Computed values

At the HSE06 level, CGe12Si3 (P3m1) shows a calculated band-gap energy of 0.0 eV.
According to r2SCAN, Ga2Se2Te (Immm, #71) (keeping the Sc2Se2Te lattice) has an average nearest-neighbour interatomic distance of 2.654 Å and a mean distance d_avg of the 6 nearest atoms from the Ga site of 2.741 Å.
At the r2SCAN level, In2Se (Cmcm) (remark: without LO-TO splitting) shows a top zone-centre optical mode of 132 cm-1.
According to r2SCAN, Hf8Rh2AgAu (I4/mmm, #139) (-3% (110) biaxial strain) has a calculated band-gap energy of 0.0 eV.
According to r2SCAN-L, Cd4AsPAt2 (I-4, #82) has a directional harmonic mean hole mass ⟨1/mh*⟩⁻¹ of 0.193 mₑ and an excess enthalpy over a mechanical mixture of I-42d Cd2PAt and I-42d Cd2AsAt of 0.557 meV atom⁻¹.
At the r2SCAN level, Al2Pd3Zn (P4/mmm, #123) shows a D_calc of 8.601 g/cm^3, an average nearest-neighbour interatomic distance of 2.618 Å, a unit-cell edge length a of 3.044 Å, a c-axis lattice parameter of 9.138 Å and a mean distance d_avg of the 14 nearest atoms from the Al site of 2.806 Å.
According to PBEsol+DMFT, D019 Fe3Sn (shear strain of +1.8% between the [11-20] and [0001] directions) has a calculated band-gap energy of 0.0 eV.
According to PBEsol, Ga6N2P2SbAs (P1, #1) has a mean density of states in a window of roughly ±0.4 eV centred on EF of 0.075 states/eV per atom, a G_VRH of 51.14 GPa, an E_Hill of 129.1 GPa, a Poisson's ratio (Voigt–Reuss–Hill average) of 0.262, a Vickers hardness (empirical model) of 7.723 GPa and an isotropic aggregate VP of 5.444 km s⁻¹.
According to PET-OMat-S (machine-learned potential), HfZr2MoN4 (P3m1, #156) has a lowest zone-center optical phonon frequency (negative if imaginary) of 86.02 cm-1.
According to TM, MoZn6 (Fm-3m) has a mean density of states in a window of roughly ±0.2 eV centred on EF of 0.721 states/eV per atom.
At the r2SCAN level, RbIrS2 (P-3m1) (remark: without LO-TO splitting) shows a top zone-centre optical mode of 346 cm-1.
According to PET-OMAD-S (machine-learned potential), Ta3N5 (Cmcm) (+1.5% biaxial strain in the (010) plane) has a strain energy Es of 7.512 meV atom⁻¹ and a half-trace of the in-plane stress tensor (compression negative) of 6.136 GPa.
According to LDA, NaCaP (P4/nmm, #129) has a cell volume per atom of 27 Å^3/atom.
At the r2SCAN level, AlB4N5 (I-4m2) (at 2.5 GPa) shows a lowest zone-center optical phonon frequency (negative if imaginary) of 256.8 cm-1, a directionally averaged lattice thermal conductivity κL at 300 K of 250.2 W/(m·K), a phonon thermal conductivity perpendicular to the c-axis at 300 K of 305.8 W/(m·K) and a mean κ_lat of the monoisotopic crystal at T = 300 K of 293.4 W/(m·K).
According to PBEsol on HSE06 bands with spin–orbit coupling, RbNaMg2As2 (P4mm, #99) has an electron mobility (directional average, 300 K) of 295.7 cm2/V·s, an ab-plane electron mobility μe at T = 300 K of 331.2 cm2/V·s, a μe,∥c (300 K) of 224.6 cm2/V·s, a direction-averaged hole drift mobility at 300 K of 17.24 cm2/V·s, a μh (⊥ c, 300 K) of 24.53 cm2/V·s and a hole mobility along the c axis at 300 K of 2.653 cm2/V·s.
According to r2SCAN, GaAl2As2Sb (Imm2, #44) (+3.6% (010) biaxial strain) has a strain energy Es of 27.87 meV atom⁻¹ and a half-trace of the in-plane stress tensor (compression negative) of 4.799 GPa.
At the r2SCAN level, Ti4Co3Cu (Pmmm) (remark: doubtful) shows an E_f of -0.3 eV/atom.
At the optPBE-vdW level, Mo2Ru3Ag2Rh (Amm2) shows a cell volume per atom of 15 Å^3/atom.
According to sX-LDA, Zn2In2O5 (R3m, #160) has a calculated direct gap Eg,dir of 2.450 eV.
According to AM05, InN (F-43m, #216) has a cell volume per atom of 16 Å^3/atom. When InN (P63mc) is measured, the volume is 15.39 Å³/atom (diffraction).
At the PBEsol level, SrAgIrGe2 (I-4m2, #119) shows a lowest zone-center optical phonon frequency (negative if imaginary) of 73.64 cm-1, a ρph(300 K) in the ab plane of 25.91 μΩ·cm, a c-axis electron-phonon resistivity at 300 K of 25.86 μΩ·cm, an e-ph coupling constant of 0.450 and an electron MFP at 300 K of 5.840 nm.
According to HSE06, CaAu2Si2 (I4/mmm) (on the lattice of CaAu2Ge2) has a calculated band-gap energy of 0.0 eV.
At the PBEsol level, Be3Hg2ZnS6 (P3m1, #156) (-1.2% (0001) biaxial strain) (remark: without LO-TO splitting) shows a top zone-centre optical mode of 640 cm-1.
At the SevenNet-l3i5 (machine-learned potential) level, TaRh2 (Cmcm, #63) (-2.4% (010) biaxial strain) (remark: without LO-TO splitting) shows a top zone-centre optical mode of 213 cm-1.
At the PET-MAD-S 1.6 (machine-learned potential) level, Sn4SSe2Te (P2/m, #10) shows a cell volume per atom of 28 Å^3/atom.
At the r2SCAN level, Ga2Ge2O7 (C2/m, #12) shows a mean distance d_avg of the 6 nearest atoms from the Ga site of 2.015 Å.
According to WC, half-Heusler ScPtSb (F-43m, #216) has a calculated direct gap Eg,dir of 0.881 eV.
At the SG4 level, ZrGeO4 (Cmmm, #65) shows an average electron effective mass of 0.37 mₑ.
According to PBEsol, MgSe (P4_2/mnm, #136) (-0.8% (100) biaxial strain) has a cell volume per atom of 27 Å^3/atom.
At the PET-MAD-S 1.6 (machine-learned potential) level, MgRh6Si4 (P-6m2) shows a stiffness matrix element C44 of 84.51 GPa, a Poisson's ratio (Voigt–Reuss–Hill average) of 0.344, an isotropic aggregate VP of 5.894 km s⁻¹, a shear sound speed (polycrystalline) of 2.875 km s⁻¹ and a Debye temperature derived from elastic moduli of 398.8 K.
At the PBEsol level, Na2SrGeCl6 (R3) shows a bulk modulus K of 26 GPa.
According to CHGNet 0.3.0 (machine-learned potential), BN (F-43m, #216) (+3.6% [111] uniaxial strain, lateral dimensions fixed) has a strain energy Es of 15.68 meV atom⁻¹ and a uniaxial normal stress (compression negative) of 23.51 GPa.